Simulation summary

Formula	Space group	System	measured	Functional	Remark	Result
V2Cu3Ni3	Pmmm	+1.2% uniaxial strain along [010]	-	PBEsol	-	length of lattice vector a 3.431 Å; b lattice parameter 3.643 Å; c 7.412 Å; ρ 8.399 g cm⁻³; average distance from each atom to its closest neighbor 2.497 Å; shortest Cu–neighbor distance in the first coordination shell 2.502 Å
K2O	Pnma, no. 62	-	K2O (cubic, Fm-3m): density 2.3 g/cm³	PBEsol	-	length of lattice vector a 6.799 Å; b lattice parameter 4.295 Å; c 8.128 Å; ρ 2.636 g cm⁻³; average distance from each atom to its closest neighbor 2.647 Å
Ti2FeAuCo2Al2	P-4m2, no. 115	-	-	PBEsol+SOC	not the ground state	mean density of states in a window of roughly ±0.2 eV centred on EF 0.601 states/eV per atom; maximum spin magnetic moment on a single atom 1.020 Bohr magnetons; maximum absolute site-resolved orbital moment m_orb 0.025 Bohr magnetons
TaV2	Fd-3m, no. 227	in the unit cell of TaMo2	-	HSE06	-	mean density of states in a window of roughly ±0.2 eV centred on EF 1.511 states/eV per atom
Re5Ag3	Cmm2, no. 35	in the unit cell of Nb5Ag3	-	r2SCAN	-	mean density of states in a window of roughly ±0.2 eV centred on EF 0.952 states/eV per atom
corundum-type Mg4Ta2O9	-	-0.75% biaxial strain parallel to (0001)	unstrained Mg4Ta2O9 (P-3c1): a = 5.161, c = 14.043 Å	HSE06	-	length of lattice vector a 5.115 Å; c 14.09 Å; ρ 6.274 g cm⁻³; average distance from each atom to its closest neighbor 1.957 Å; shortest Ta–neighbor distance in the first coordination shell 1.895 Å; maximum first-shell Ta–neighbour separation r_max 2.109 Å
ZnNi5	R32, no. 155	-	-	PET-OMat-S (machine-learned potential)	-	lowest zone-center optical phonon frequency (negative if imaginary) 123.1 cm-1
K2PbBr6	I4/m, no. 87	-	-	LDA	-	CBM effective mass 0.25 mₑ
Y3InN	Pm-3m	on the lattice of Y3TiN	-	SevenNet-l3i5 (machine-learned potential)	-	polycrystalline shear modulus in the Voigt-Reuss-Hill approximation 40.85 GPa; Hill Young's modulus EH 104.4 GPa; second-order elastic constant C11 137.8 GPa; second-order elastic constant C12 48.55 GPa; second-order elastic constant C44 38.52 GPa; polycrystalline Poisson's ratio ν (Hill average) 0.278
NiHf	R-3m, no. 166	-	-	PBEsol+DMFT	-	largest paramagnetic-state d-shell local moment at long times 0.026 Bohr magnetons; largest instantaneous d-electron local moment 1.036 Bohr magnetons; quasiparticle mass enhancement 1.076
Sr2CaNbO6	C2/m	-	-	PBEsol	-	formation energy per atom -2.81 eV atom⁻¹
MgMnSe2	P-4m2, no. 115	P = 1.5 GPa	-	SevenNet-l3i5 (machine-learned potential)	-	V/N 25.7 Å^3/atom
Bi2SbTe4	Imma, no. 74	-	-	PET-OMat-S (machine-learned potential)	-	formation energy per atom -0.14 eV atom⁻¹
Ag2GeS3	Cc, no. 9	-1.5% biaxial strain parallel to (001)	-	PBEsol	-	maximum first-shell Ag–neighbour separation r_max 2.548 Å; ε⊥ (normal to the (001) plane) 1.579 %
Ba2BiTaO6	C2/m	-	-	evGW0@PBEsol	-	strong-absorption onset (α = 10 μm⁻¹) 4.309 eV; 589 nm reflectivity 14.78 %; refractive index at 589 nm 2.249; Im(ñ) at 589 nm 0.000; refractive index at 193 nm 2.739; Im(ñ) at 193 nm 1.426
Ag3AlGa2S6	P31m, no. 157	P31m-type order, 33% pairs of dissimilar atoms	-	HSE06	-	median optical excitation energy 6.298 eV; energy per atom referenced to the P31m-ordered phase with 67% unlike pairs -0.048 meV/atom
Gd6TaO12	R-3, no. 148	-	-	PBEsol+SOC	-	net magnetization 2.14 μB/atom
Zr3Ge4	Cmcm	+2% biaxial strain in the (100) plane	-	PBEsol	-	mean density of states in a window of roughly ±0.4 eV centred on EF 0.424 states/eV per atom; E(ε) − E(0) 9.145 meV/atom; mean in-plane stress σ∥ (positive = tensile) 3.883 GPa
C6H2Br2N2O	P212121, no. 19	P = 2 GPa	-	rVV10	doubtful	directional harmonic mean hole mass ⟨1/mh*⟩⁻¹ 6.357 mₑ
AuGaO2	P63/mmc, no. 194	-	-	r2SCAN	-	calculated direct band gap 2.049 eV
PtInSi	P4/nmm, no. 129	+1.5% uniaxial deformation along [110], cell otherwise fixed	-	TM	-	mean density of states in a window of roughly ±0.2 eV centred on EF 0.329 states/eV per atom
CdSc2SnO6	R3, no. 146	+1% [0001] uniaxial strain	-	r²SCANh	-	strong-absorption onset (α = 10 μm⁻¹) 5.141 eV; 589 nm reflectivity 11.44 %; refractive index at 589 nm 2.022; Im(ñ) at 589 nm 0.000; refractive index at 193 nm 2.650; Im(ñ) at 193 nm 0.643
SnGe2SSe5	Cm, no. 8	ε_biax = +2.4% in the (001) plane, all other strains zero	-	r²SCAN+D3(BJ)	-	calculated direct band gap 0.768 eV
MoReS4	P21/m	at 2 GPa	-	r²SCAN+D3(BJ)	-	V/N 17.5 Å^3/atom
Ir7Al3	C2/m, no. 12	-1% biaxial strain parallel to (010)	-	PET-OMat-S (machine-learned potential)	-	V/N 14.1 Å^3/atom
Mg2CdHgTe4	I-4, no. 82	-	-	PBEsol	-	formation energy per atom -0.53 eV atom⁻¹
MnCoSn	I4mm	-	-	LDA (VWN)	-	mean density of states in a window of roughly ±0.2 eV centred on EF 1.091 states/eV per atom; average band velocity magnitude at EF 2.578 10⁵ m/s; spin polarization near the Fermi level -47.48 %; maximum spin magnetic moment on a single atom 2.921 Bohr magnetons
Ca4As2HBr	R-3m, no. 166	-	-	r2SCAN	-	ρ 3.172 g cm⁻³; average distance from each atom to its closest neighbor 2.914 Å; length of lattice vector a 4.303 Å; c 38.30 Å; mean distance between the arsenic site and the 6 closest atoms 2.883 Å
Pd7Cu	I4/mmm, no. 139	-	-	GFN1-xTB (tight binding)	-	incompressibility 139 GPa
W17O47	P2/m, no. 10	-	-	PBEsol	-	mean density of states in a window of roughly ±0.4 eV centred on EF 0.218 states/eV per atom
AlGaN2	P3m1, no. 156	P = 3 GPa	-	r2SCAN	-	V/N 10.8 Å^3/atom
Si2H7NS	Cc, no. 9	-	-	DD-r²SCANH	-	calculated Eg 5.16 eV